Mo2SSe3 (space group #12) was studied in PBE0@PBE, where its computed VBM–CBM gap equals 1.79 eV.
The (010) surface of InGaSb2 (space group Cm) (8.6 Å film) was studied in r²SCAN+D3(BJ)-ATM, where its computed VBM–CBM gap equals 0.00 eV. When bulk Ga0.5In0.5Sb (alloy, F-43m) is measured, the band gap is 0.34 eV.
Within HSE06, a (11-20)-oriented surface of magnesium zinc oxide MgZnO2 (space group #156) (8.2 Å film) is found to have a computed VBM–CBM gap of 3.62 eV. As measured, Mg0.5Zn0.5O (alloy) has a band gap of 4.5 eV (film).
Within PBE, a (11-20)-oriented surface of indium gallium nitride InGaN2 (space group #160) (10.2 Å film) is found to have a computed VBM–CBM gap of 0.62 eV. When In0.5Ga0.5N (alloy, wurtzite, P63mc) is measured, the band gap is 1.75 eV (film, 295 K, optical absorption).
The (001) surface of ReTe2 (space group Pa-3) (9.8 Å film) was studied in PBEsol, where its computed VBM–CBM gap equals 0.00 eV.
the magnesium zinc cadmium oxide Mg2ZnCd5O8 (space group #8) was studied in HSE06@PBE, where its computed VBM–CBM gap equals 1.90 eV.
Within r2SCAN, a (11-20)-oriented Ga4InAs4Sb surface (space group #160) (6.2 Å film) is found to have a computed VBM–CBM gap of 0.41 eV.
Within r2SCAN, a (11-20)-oriented ferroelectric NbLiO3 surface (space group #161) (10.1 Å film) is found to have a computed VBM–CBM gap of 3.53 eV. As measured, bulk NbLiO3 (R3c) has a band gap of 4.0 eV (approximate value).